GaInSb2 (P3m1) by LDA -> energy of formation -0.1 eV per atom
LiSbS2 (P3m1) by WC -> mean electron mass 0.85 electron masses
C6GeSi3 (R3m), at 2 GPa by GFN1-xTB (tight binding) -> density of states within about 0.2 eV of the Fermi level 0.163 states/eV per atom
AlInS3 (R32) by LDA (remark: without LO-TO splitting) -> top optical phonon 379 cm⁻¹
CuH3K (I4/mcm), +2.4% uniaxial strain along [110], other dimensions held by PBEsol (remark: doubtful: the cells may differ in a second way, such as a distortion that only some of them made, so their differences needn't come from the stated change) -> mean distance to the nearest neighbour 1.824 Å
Bi2Co4LiP (P4/mmm) by PET-OMat-S (machine-learned potential) -> lowest optical phonon at the zone centre (negative if imaginary) -85.15 cm⁻¹
GeGa2Te4, sheet, on the lattice of GeSb2Te4 by PBEsol -> density of states within about 0.2 eV of the Fermi level 0.356 states/eV per atom
LaNb2O8Y (I-4), on the lattice of LaScNb2O8 by AM05 -> mean electron mass 2.62 electron masses
pyrite-type CuS2, -3% uniaxial strain along [111] by LDA -> computed band gap 0.0 eV [experiment: unstrained CuS2 (pyrite, Pa-3): band gap = 0 eV (a metal, no gap)]
AgGeMnNi (F-43m) by PBEsol -> volume 14 Å³ per atom
GeN8Sn5 (Pm), +3% shear strain between [001] and [010] by PBE+D3(BJ) -> energy relative to the unstrained cell -1.115 meV/atom, shear stress 0.915 GPa
Mn2OTe (P-6m2) by PBE -> net moment 0.0 μB per atom
hexagonal close-packed La by PBEsol -> lowest optical phonon at the zone centre (negative if imaginary) 33.24 cm⁻¹
Al3As5Ga3N (Pmm2) by HSE06@PBE -> computed smallest direct gap 1.209 eV
Al10MoW (P312), at 12 GPa by r2SCAN -> volume 14 Å³ per atom
Ba2NbO6Sb (P4/mmm) by PBE (remark: doubtful) -> density of states within about 0.2 eV of the Fermi level 0.139 states/eV per atom
face-centered cubic Ag by optB88-vdW -> density of states within about 0.2 eV of the Fermi level 0.268 states/eV per atom, mean Fermi velocity 14.32 10⁵ m/s, shear modulus (Hill average) 27.36 GPa, Young's modulus (Hill average) 75.05 GPa, elastic constant C11 113.0 GPa, elastic constant C12 89.60 GPa [experiment: shear modulus = 27 GPa, Young's modulus = 82.7 GPa (isotropic), C11 = 124 GPa (A1, single crystal, 298 K, adiabatic), C12 = 90.7 GPa (fcc, single crystal, 298 K, adiabatic)]
MoO6W (P4/nmm), -0.5% biaxial strain in the (110) plane by PBE -> computed smallest direct gap 0.367 eV
Si2TiZr (Pmn2_1) by PBE -> longest distance from Zr to its first shell of neighbours 2.949 Å
Ge4SSe3 (Pm) by LDA -> energy of formation -0.3 eV per atom
AlAsGaSb (P3m1), -0.5% biaxial strain in the (0001) plane by rSCAN -> computed band gap 0.0 eV
Nb2ReV (P2/m), +2% uniaxial strain along [010] by PET-OMat-S (machine-learned potential) -> energy relative to the unstrained cell 3.227 meV/atom, uniaxial stress, positive in tension 3.200 GPa
β-Si3N4 (P63/m) by BLYP -> computed smallest direct gap 4.626 eV [experiment: Si3N4 (cubic spinel, Fd-3m): band gap = 4.8 eV (powder, soft X-ray absorption and emission spectroscopy)]
L12 Ni3Pt by rVV10 -> density of states within about 0.2 eV of the Fermi level 1.644 states/eV per atom, spin polarisation near the Fermi level -69.92 %, shear modulus (Hill average) 84.94 GPa, Young's modulus (Hill average) 222.4 GPa, elastic constant C11 266.0 GPa, elastic constant C12 157.8 GPa